DFT results

Formula; Space group; System; Theory; Remark; Result; observed
BiVO₄ (BVO); Pbcn; -; DD-r2SCANH with spin-orbit coupling; -; excess of the least direct gap over the band gap by DD-r2SCANH 0.00 eV; -
LaCo₂Ga₉; P6/mmm; -; r²SCAN; -; "density 7.27 g/cm³; energy above competing phases 43 meV/atom; cohesive energy 3.55 eV/atom; states at Fermi level 0.29 per eV per atom"; -
TlNb₆Se₈; P3̄; -; r²SCAN; -; magnetic moment 0.00 μB/atom; -
CaSb₃O₆; R3̄; -; r²SCAN; -; theoretical band gap 0.00 eV; -
CdGa₄As₄Se; R3m; -; HSE06; -; volume 24.0 Å³/atom; -
Mo₂TeSe₃; Pbcm; -; HSE06; -; theoretical band gap 1.32 eV; Mo2TeSe3 (alloy, P63/mmc): optical gap 1.42 eV (1 layer, photoluminescence peak)
Zn2TeS; I-42d; -; r²SCAN; -; formation energy -0.74 eV/atom; -
MgB₂C₂; Pnnm; -; r²SCAN; -; "density 2.53 g/cm³; energy above competing phases -113 meV/atom; cohesive energy 6.09 eV/atom"; -
sulvanite-type copper vanadium telluride(211) surface; -; -; r²SCAN; may be polar; surface energy 0.55 J/m2; -
USi₃ (uranium trisilicide); Pm3̄m; -; r²SCAN; -; formation energy -0.31 eV/atom; formation enthalpy -132.2 kJ/mol, or -0.3425 eV/atom (direct-reaction calorimetry)
α-magnesium silver antimonide; -; -; Boltzmann equation in r2SCAN; -; mean width of the phonons, as a share of their frequency, in r2SCAN at 300 K 8.0 %; -
C40 niobium disilicide; -; -; r²SCAN; -; "London penetration depth without defects in r2SCAN, with any correction for spin-orbit coupling 66 nm; coherence length without defects in r2SCAN, with any correction for spin-orbit coupling 2064 nm; product of λ and the phonons' mean square energy in r2SCAN, with any correction for spin-orbit coupling 366 meV²; logarithmic mean energy of the phonons that couple in r2SCAN, with any correction for spin-orbit coupling 28.5 meV"; -
BaTi₂Nb₂O₆; P4/mmm; -; r²SCAN; -; bulk modulus 195 GPa; -
α-quartz-type ferric phosphate; P3₁21; -; r²SCAN; -; formation energy -2.10 eV/atom; formation enthalpy -1267 kJ/mol (α, 298 K)
BeZnSn₂As₄; I4̄; -; HSE06; -; theoretical least direct gap 1.21 eV; -
ZnBeTe₂; I4̄2d; temperature: 600, bands: hse06, carriers: electrons, doping: 19; strained cells' stresses (r2SCAN+rVV10); -; longitudinal modulus, as AMSET was given it 100 GPa; -